{"compound": "LiNbO3-type SnZnO3", "space_group": "No. 161", "method": "DFT (PBEsol)", "average volume per atom [Å³/atom]": 11}
{"compound": "LaCo2As2 (lanthanum cobalt arsenide)", "space_group": "No. 139", "system": "+3% biaxial strain in the (001) plane", "method": "SevenNet-0 (machine-learned potential)", "average volume per atom [Å³/atom]": 18, "observed": "unstrained LaCo2As2 (I4/mmm): volume 17.21 Å³/atom (298 K, diffraction)"}
{"compound": "BeZnS2 (beryllium zinc sulfide)", "space_group": "No. 156", "system": "-1.5% biaxial strain in the (0001) plane", "method": "MACE-MPA-0 (machine-learned potential)", "average volume per atom [Å³/atom]": 17}
{"compound": "Cu3Au-type Cu3Pt", "method": "EAM (force field)", "average volume per atom [Å³/atom]": 12}
{"compound": "TiAl4", "space_group": "R-3m", "method": "EAM (force field)", "average volume per atom [Å³/atom]": 17}
{"compound": "TiN (titanium nitride)", "system": "+3% biaxial strain in the (001) plane", "method": "MEAM (force field)", "average volume per atom [Å³/atom]": 10, "observed": "unstrained TiN (Fm-3m): volume 9.49 Å³/atom (diffraction)"}
{"compound": "HgZn5Se6", "space_group": "Pm", "system": "+2% biaxial strain in the (001) plane", "method": "SevenNet-l3i5 (machine-learned potential)", "average volume per atom [Å³/atom]": 25}
{"compound": "SrIn2", "space_group": "P63/mmc", "method": "DFT (PBE)", "average volume per atom [Å³/atom]": 31}
{"compound": "WV7CN5", "space_group": "No. 38", "method": "DFT (PBE)", "average volume per atom [Å³/atom]": 10}
{"compound": "intermetallic NiHf2", "space_group": "No. 225", "method": "DFT-LDA", "average volume per atom [Å³/atom]": 19, "observed": "NiHf2 (I4/mcm): volume 17.95 Å³/atom (diffraction)"}
{"compound": "Ta2MoC3", "space_group": "C2/m", "method": "r2SCAN meta-GGA", "average volume per atom [Å³/atom]": 11}
{"compound": "intermetallic Mo2Ga", "space_group": "No. 194", "method": "revPBE", "average volume per atom [Å³/atom]": 16}
{"compound": "VNb3N4", "space_group": "R-3m", "system": "at 8 GPa", "method": "PET-MAD-S 1.6 (machine-learned potential)", "average volume per atom [Å³/atom]": 10}
{"compound": "19H-SiC", "space_group": "No. 156", "system": "+2.4% biaxial strain in the (0001) plane", "method": "DFT (PBE)", "average volume per atom [Å³/atom]": 11, "observed": "unstrained SiC (P3m1): volume 10.34 Å³/atom (diffraction)"}
{"compound": "TaNb2VC2", "space_group": "Cm", "method": "PET-OMAD-S (machine-learned potential)", "average volume per atom [Å³/atom]": 13}
{"compound": "Hg3Zn5S8 (mercury zinc sulfide)", "space_group": "No. 156", "system": "+3% biaxial strain in the (0001) plane", "method": "MACE-MPA-0 (machine-learned potential)", "average volume per atom [Å³/atom]": 24}